Simulation summary

A film with its surfaces parallel to the (100) planes of intermetallic TaNb2W2Mo (about 10 Å thick, orientation given in the ordered crystal's axes, with cobalt in place of the outermost molybdenum) was studied in EV93 (remark: doubtful), where its work function Φ equals 3.25 eV.

A (10-11) slab of Mg2SrP2O8 in P-3 (3.9 Å thick layer) was studied in r2SCAN, where its valence band maximum below the vacuum level equals 6.82 eV.

CrRu3 in Imm2 was studied in PBEsol, where its mean density of states in a window of roughly ±0.2 eV centred on EF equals 0.983 states/eV per atom and its mean magnitude of the group velocity on the Fermi surface equals 4.113 10⁵ m/s.

Within HSE06, a neutral O vacancy (4-fold site) in KTcO3 in P21/m (30-atom cell, from the pure elements) (remark: doubtful: it includes the strain energy of another functional's geometry) is found to have a defect formation enthalpy ΔHf of 3.11 eV.

Within HSE06, a (100) slab of intermetallic SrZnGa2Sn in Imm2 (4.5 Å thick layer) is found to have a work function Φ of 3.82 eV.

Within HISS, ZnSe in R3m is found to have a computed lowest direct band-gap energy E_dir of 2.801 eV. When ZnSe (cubic, F-43m) is measured, the band gap is 2.8 eV.

A Se(S) center (4-fold site) in silver aluminum sulfide AgAlS2 in P3m1 (dopant: Se, 12.5%) was studied in HSE06, where its computed widest DOS gap near the Fermi level EF equals 2.563 eV and its computed energy gap between occupied and unoccupied states equals 2.563 eV. In the lab, AgAlS2 (I-42d) shows a band gap of 3.19 eV (the energy of the direct band-edge exciton, at 300 K, by thermoreflectance spectroscopy, on a single crystal).

A (010) slab of intermetallic Ba2ZnSn in P2_1/m (14.4 Å thick layer) was studied in HISS, where its computed bandgap equals 0.17 eV.

AuCsSe2S in C2/c was studied in r2SCAN, where its hole conductivity effective mass (directional harmonic mean) equals 0.857 m_0.

Y2CN2O2 in P-3m1 was studied in HSE06, where its V/N equals 13.9 A^3/atom.

Within sX-LDA, a (11-20) slab of ScRbGeBr6 in P312 (7.0 Å thick layer) is found to have an EA of 3.44 eV.

intermetallic Yb2GdIn3 in P-3m1 was studied in AM05+U (remark: 4f levels left out), where its computed bandgap equals 0.00 eV.